{"compound": "ordered Zr0.5Hf0.5S1.75Se0.25", "space_group": "Cm", "method": "LC-ωPBE", "theoretical min. direct gap [eV]": 5.631}
{"compound": "Ga2AlB3N6", "space_group": "P-62m", "method": "M06", "theoretical min. direct gap [eV]": 4.201}
{"compound": "GaSb", "space_group": "P42/mnm", "method": "r²SCANh", "theoretical min. direct gap [eV]": 0.861, "lab value": "GaSb (F-43m): band gap = 0.8 eV (80 K, optical absorption edge)"}
{"compound": "BaInGaO4", "space_group": "Imma", "method": "evGW0@r²SCAN", "theoretical min. direct gap [eV]": 3.404}
{"compound": "C16H22O8", "space_group": "P-1", "system": "at 3 GPa", "method": "rVV10", "theoretical min. direct gap [eV]": 2.479}
{"compound": "ordered In0.25Al0.75As0.75Sb0.25", "space_group": "Amm2", "method": "HSE", "theoretical min. direct gap [eV]": 1.274, "orientationally averaged effective hole mass (harmonic average) [m₀]": 0.213}
{"compound": "ordered PbI1.5Br0.5", "space_group": "P-3m1", "method": "DFT-LDA", "theoretical min. direct gap [eV]": 1.722}
{"compound": "Hg3ZnBeTe5", "space_group": "Pm", "system": "(001)-plane biaxial strain: -1%", "method": "HSE", "theoretical min. direct gap [eV]": 0.781, "elastic strain energy [meV per atom]": 1.176, "average of the two in-plane principal stresses (tension taken as positive) [GPa]": -0.852}
{"compound": "LuYN2", "space_group": "P-3m1", "system": "(0001)-plane biaxial strain: -1.2%", "method": "SCAN0", "theoretical min. direct gap [eV]": 2.460}
{"compound": "SnC2N2Se2", "space_group": "P-1", "method": "PBE0-1/3", "theoretical min. direct gap [eV]": 4.149}
{"compound": "TlNO2", "space_group": "P3121", "system": "+2.4% (0001) biaxial strain, out-of-plane dimension fixed", "method": "HSE", "theoretical min. direct gap [eV]": 3.427, "elastic strain energy [meV per atom]": 1.165, "average of the two in-plane principal stresses (tension taken as positive) [GPa]": 0.831}
{"compound": "RaSb2O6", "space_group": "P-31m", "system": "(0001)-plane biaxial strain: +1.5%", "method": "SCAN0", "theoretical min. direct gap [eV]": 5.367}
{"compound": "TiBa2GeO6", "space_group": "P4/mmm", "system": "in the unit cell of Ba2ZrGeO6", "method": "evGW0@PBEsol", "theoretical min. direct gap [eV]": 3.783, "median photon energy hν for optical transitions [eV]": 9.225}
{"compound": "TaCsN2O8", "space_group": "C2/m", "method": "HSE", "theoretical min. direct gap [eV]": 3.622, "median photon energy hν for optical transitions [eV]": 10.61}
{"compound": "PtZr3S6Se2", "space_group": "P3m1", "system": "(0001)-plane biaxial strain: -1.5%", "method": "HSE06+D3", "theoretical min. direct gap [eV]": 1.822, "elastic strain energy [meV per atom]": 5.726, "average of the two in-plane principal stresses (tension taken as positive) [GPa]": -2.637}
{"compound": "ordered PbS0.2Se0.8", "space_group": "C2/m", "system": "+2% (001) biaxial strain, out-of-plane dimension fixed", "method": "MS0", "theoretical min. direct gap [eV]": 0.658}
{"compound": "Ca2SrAl2As4", "space_group": "C2/m", "system": "+6.75% shear strain between [001] and [010]", "method": "r²SCAN", "theoretical min. direct gap [eV]": 0.411}
{"compound": "Hf5Al15La3O37", "space_group": "Cc", "method": "HISS", "remark": "doubtful: the cells may differ in a second way, such as a distortion that only some of them made, so their differences needn't come from the stated change", "theoretical min. direct gap [eV]": 6.589}
{"compound": "Ag3GeF7", "space_group": "R3m", "system": "[11-20] axis strained uniaxially by +1.5%", "method": "BLYP+D3(BJ)", "theoretical min. direct gap [eV]": 0.812}
{"compound": "Ga4B3As7", "space_group": "R3m", "system": "(0001)-plane biaxial strain: +2%", "method": "r²SCAN", "theoretical min. direct gap [eV]": 0.297}
{"compound": "Al4SiC4", "space_group": "P63mc", "method": "GGA-PBEsol", "theoretical min. direct gap [eV]": 1.696, "lab value": "smallest direct gap = 3.2 eV (hexagonal wurtzite-type Al4SiC4, phase modulated spectroscopic ellipsometry)"}
{"compound": "InTlCl6", "space_group": "C2", "system": "(001)-plane biaxial strain: -2.4%", "method": "HSE06+D3", "theoretical min. direct gap [eV]": 3.939, "elastic strain energy [meV per atom]": 5.620, "average of the two in-plane principal stresses (tension taken as positive) [GPa]": -1.335}
{"compound": "SrLaInO4", "space_group": "I4mm", "method": "GW (G0W0@r²SCAN)", "theoretical min. direct gap [eV]": 5.370}
{"compound": "ordered Hg0.4Zn0.6Se0.8Te0.2", "space_group": "R3m", "system": "pressure: 6 GPa", "method": "r²SCAN", "theoretical min. direct gap [eV]": 0.270}